Q: What does PBEsol give for trigonal intermetallic Nb$_{2}$Co$_{8}$NiTa (space group P3m1)?
A: The D$_{calc}$ is 10.58 g cm⁻³, the nearest-neighbor distance averaged over all atoms is 2.403 Å, the length of lattice vector a is 4.632 Å, the lattice constant c is 7.576 Å and the average distance from the Ta site to its 16 nearest neighbors is 2.734 Å.

Task: estimate the r²SCAN result for triclinic Ba$_{2}$SiGeTe$_{6}$ (space group P$\bar{1}$) (P-1 order with 0% unlike pairs).
Answer: D$_{calc}$ 4.972 g cm⁻³, nearest-neighbor distance averaged over all atoms 2.739 Å, length of lattice vector a 9.696 Å, length of lattice vector b 9.806 Å and lattice constant c 10.17 Å

Q: What does r²SCAN give for rhombohedral ruthenium cobalt silicide RuCo$_{2}$Si$_{4}$ (space group R$\bar{3}$m)?
A: The D$_{calc}$ is 6.017 g cm⁻³, the nearest-neighbor distance averaged over all atoms is 2.311 Å, the length of lattice vector a is 3.522 Å, the lattice constant c is 25.54 Å and the average distance from the Co site to its 8 nearest neighbors is 2.343 Å.

Task: estimate the r²SCAN result for cubic Ni$_{2}$GeS$_{4}$ (space group Fd$\bar{3}$m) (+1.5% biaxial strain in the (001) plane).
Answer: D$_{calc}$ 4.503 g cm⁻³, nearest-neighbor distance averaged over all atoms 2.306 Å, shortest bond length from S to its first coordination sphere 2.301 Å, d$_{max}$ from S to its first coordination shell 2.347 Å and ε$_{⊥}$ (normal to the (001) plane) -2.349 %

Q: What does PBEsol give for orthorhombic intermetallic Ti$_{6}$CrOsRu$_{4}$ (space group Immm)?
A: The D$_{calc}$ is 9.210 g cm⁻³, the nearest-neighbor distance averaged over all atoms is 2.617 Å, the length of lattice vector a is 4.302 Å, the length of lattice vector b is 6.068 Å, the lattice constant c is 12.90 Å and the average distance from the Ti site to its 14 nearest neighbors is 2.806 Å.

Task: estimate the HSE06 result for Ba2PdTe (space group R-3m).
Answer: D$_{calc}$ 5.348 g cm⁻³, nearest-neighbor distance averaged over all atoms 3.373 Å, length of lattice vector a 4.799 Å, lattice constant c 23.75 Å and average distance from the Te site to its 6 nearest neighbors 3.474 Å

Q: What does r²SCAN give for Zr7TiSi8 (space group Cm)?
A: The D$_{calc}$ is 5.455 g cm⁻³, the nearest-neighbor distance averaged over all atoms is 2.578 Å, the length of lattice vector a is 10.56 Å, the length of lattice vector b is 7.549 Å, the lattice constant c is 6.955 Å and the angle β between the conventional lattice vectors a and c is 90.23 deg.

Task: estimate the r²SCAN result for orthorhombic zirconium monosilicide (space group Cmmm).
Answer: D$_{calc}$ 5.418 g cm⁻³, nearest-neighbor distance averaged over all atoms 2.729 Å, length of lattice vector a 3.920 Å, length of lattice vector b 4.913 Å, lattice constant c 3.797 Å and average distance from the Zr site to its 12 nearest neighbors 2.992 Å
Experimentally, ZrSi (phase not stated) has a density of 5.654 g/cm³ (X-ray).

Task: estimate the rev-vdW-DF2 result for monoclinic hafnium tantalum selenide Hf$_{2}$TaSe$_{6}$ (space group C2/m).
Answer: D$_{calc}$ 7.690 g cm⁻³, nearest-neighbor distance averaged over all atoms 2.635 Å, length of lattice vector a 16.50 Å, length of lattice vector b 3.635 Å, lattice constant c 7.610 Å and angle β between the conventional lattice vectors a and c 106.8 deg

Q: What does r2SCAN+rVV10 give for trigonal CuGa$_{2}$GeO$_{5}$ (space group P3m1)?
A: The D$_{calc}$ is 6.139 g cm⁻³, the nearest-neighbor distance averaged over all atoms is 2.027 Å, the length of lattice vector a is 3.038 Å, the lattice constant c is 12.04 Å and the average distance from the Ga site to its 3 nearest neighbors is 1.890 Å.

Q: What does r²SCAN give for rhombohedral Mn$_{2}$Mg$_{2}$S$_{3}$Se (space group R$\bar{3}$m) (remark: not the ground state)?
A: The D$_{calc}$ is 3.791 g cm⁻³, the nearest-neighbor distance averaged over all atoms is 2.623 Å, the length of lattice vector a is 3.722 Å, the lattice constant c is 36.55 Å and the average distance from the Mn site to its 6 nearest neighbors is 2.653 Å.

Q: What does PBEsol give for cubic sodium calcium yttrium sulfide Na$_{3}$CaYS$_{4}$ (space group P$\bar{4}$3m)?
A: The D$_{calc}$ is 2.254 g cm⁻³, the nearest-neighbor distance averaged over all atoms is 2.679 Å, the length of lattice vector a is 6.217 Å and the average distance from the S site to its 5 nearest neighbors is 2.700 Å.

Task: estimate the PBEsol result for NpCuSbO (space group P4/nmm).
Answer: D$_{calc}$ 10.67 g cm⁻³, nearest-neighbor distance averaged over all atoms 2.435 Å, length of lattice vector a 3.933 Å, lattice constant c 8.820 Å and average distance from the Sb site to its 4 nearest neighbors 2.580 Å

Q: What does PBEsol give for monoclinic hafnium zirconium chromium nitride HfZr$_{2}$CrN$_{4}$ (space group C2)?
A: The D$_{calc}$ is 8.832 g cm⁻³, the nearest-neighbor distance averaged over all atoms is 2.180 Å, the length of lattice vector a is 6.303 Å, the length of lattice vector b is 12.48 Å, the lattice constant c is 5.478 Å and the angle β between the conventional lattice vectors a and c is 125.1 deg.

Task: estimate the r²SCAN result for rhombohedral NbScCaBaO$_{6}$ (space group R3).
Answer: D$_{calc}$ 5.114 g cm⁻³, nearest-neighbor distance averaged over all atoms 2.114 Å, length of lattice vector a 5.700 Å, lattice constant c 14.24 Å and average distance from the Ca site to its 12 nearest neighbors 2.887 Å

Task: estimate the r2SCAN+rVV10 result for monoclinic SnGa$_{2}$GeSb$_{2}$Te$_{8}$ (space group Pm).
Answer: D$_{calc}$ 6.296 g cm⁻³, nearest-neighbor distance averaged over all atoms 2.864 Å, length of lattice vector a 7.422 Å, length of lattice vector b 4.144 Å, lattice constant c 14.03 Å and angle β between the conventional lattice vectors a and c 102.9 deg

Q: What does r²SCAN give for TaRu4NiAl2 (space group R-3m)?
A: The D$_{calc}$ is 10.65 g cm⁻³, the nearest-neighbor distance averaged over all atoms is 2.538 Å, the length of lattice vector a is 4.265 Å, the lattice constant c is 20.73 Å and the average distance from the Ta site to its 14 nearest neighbors is 2.800 Å.

Q: What does HSE06 give for trigonal magnesium antimonate (space group P$\bar{3}$1m)?
A: The D$_{calc}$ is 5.743 g cm⁻³, the nearest-neighbor distance averaged over all atoms is 2.008 Å, the length of lattice vector a is 5.168 Å, the lattice constant c is 4.547 Å and the average distance from the Sb site to its 6 nearest neighbors is 1.987 Å.
In the lab, it shows a = 5.116, c = 4.538 Å (powder XRD). In the lab, MgSb2O6 (byströmite, P42/mnm) shows a density of 5.99 g/cm³ (calculated from X-ray cell).

Q: What does PBEsol give for Ba5YC6 (space group C2/m)?
A: The D$_{calc}$ is 5.243 g cm⁻³, the nearest-neighbor distance averaged over all atoms is 2.582 Å, the length of lattice vector a is 6.790 Å, the length of lattice vector b is 12.08 Å, the lattice constant c is 6.991 Å and the angle β between the conventional lattice vectors a and c is 110.6 deg.

Task: estimate the r²SCAN result for monoclinic nickel indium telluride Ni$_{3}$In$_{2}$Te$_{2}$ (space group C2/m).
Answer: D$_{calc}$ 8.081 g cm⁻³, nearest-neighbor distance averaged over all atoms 2.545 Å, length of lattice vector a 12.29 Å, length of lattice vector b 3.952 Å, lattice constant c 6.410 Å and angle β between the conventional lattice vectors a and c 119.2 deg

Q: What does rev-vdW-DF2 give for monoclinic tungsten tin selenide WSn$_{3}$Se$_{8}$ (space group P2/m)?
A: The D$_{calc}$ is 6.440 g cm⁻³, the nearest-neighbor distance averaged over all atoms is 2.654 Å, the length of lattice vector a is 6.805 Å, the length of lattice vector b is 3.744 Å, the lattice constant c is 11.86 Å and the angle β between the conventional lattice vectors a and c is 91.13 deg.

Task: estimate the HSE06 result for orthorhombic mercury arsenide HgAs$_{2}$ (space group Pna2$_{1}$).
Answer: D$_{calc}$ 7.064 g cm⁻³, nearest-neighbor distance averaged over all atoms 2.479 Å, length of lattice vector a 10.34 Å, length of lattice vector b 5.747 Å, lattice constant c 5.543 Å and average distance from the Hg site to its 4 nearest neighbors 2.682 Å

Task: estimate the r²SCAN result for Mg3Hg3Se5Te (space group P3m1).
Answer: D$_{calc}$ 5.736 g cm⁻³, nearest-neighbor distance averaged over all atoms 2.628 Å, length of lattice vector a 4.348 Å, lattice constant c 21.16 Å and average distance from the Hg site to its 4 nearest neighbors 2.718 Å

Task: estimate the r²SCAN result for cubic intermetallic Ta$_{3}$Os (space group Pm$\bar{3}$n) (+0.75% uniaxial strain along [110]).
Answer: D$_{calc}$ 17.85 g cm⁻³, nearest-neighbor distance averaged over all atoms 2.646 Å, shortest bond length from Ta to its first coordination sphere 2.569 Å, d$_{max}$ from Ta to its first coordination shell 3.163 Å and average strain perpendicular to the loading direction -0.244 %